[PBEsol] beta-LaSc3B4O12 [R32]: atomic volume = 11.0 Å³ per atom [experiment: LaSc3B4O12 (Cc): volume 11.10 Å³/atom (diffraction)]
[r2SCAN] hcp Cu [P63/mmc]: atomic volume = 11.5 Å³ per atom [experiment: Cu (Fm-3m): volume 11.81 Å³/atom (diffraction)]
[r2SCAN] lutetium tantalum oxide LuTa₃O₉ [No. 11], (100) in-plane biaxial strain of -2.25%: atomic volume = 11.9 Å³ per atom
[vdW-DF-C09] GaSbTe₃ [No. 160]: atomic volume = 29.1 Å³ per atom
[SevenNet-l3i5 (machine-learned potential)] sodium niobium oxide [No. 221]: atomic volume = 12.9 Å³ per atom [experiment: volume 12.24 Å³/atom (diffraction)]
[PET-OMAD-S+D3(BJ) (machine-learned potential)] dicopper oxide [No. 224], (001) in-plane biaxial strain of +3%: atomic volume = 12.2 Å³ per atom [experiment: unstrained Cu2O (Pn-3m): volume 12.97 Å³/atom (diffraction)]
[non-SCC DFTB (tight binding)] 4H-silicon carbide: atomic volume = 10.5 Å³ per atom [experiment: SiC (R3m): volume 10.33 Å³/atom (diffraction)]
[PBEsol] NaCl-type sodium iodide: atomic volume = 32.6 Å³ per atom [experiment: volume 33.90 Å³/atom (diffraction)]
[PET-MAD-S 1.6 (machine-learned potential)] ordered Mg₀.₅Zn₀.₅O [No. 164], +1.2% uniaxial strain parallel to [112̄0]: atomic volume = 9.6 Å³ per atom
[PET-MAD-S 1.6 (machine-learned potential)] ScInO3 [R3c], +2.4% biaxial strain in the (0001) plane: atomic volume = 12.5 Å³ per atom
[SevenNet-l3i5+D3(BJ) (machine-learned potential)] gallium aluminum nitride GaAl₆N₇ [No. 160], (0001) in-plane biaxial strain of +1%: atomic volume = 10.7 Å³ per atom
[rev-vdW-DF2] B2O3 [R-3c]: atomic volume = 10.0 Å³ per atom [experiment: B2O3 (P3121): volume 9.05 Å³/atom (diffraction)]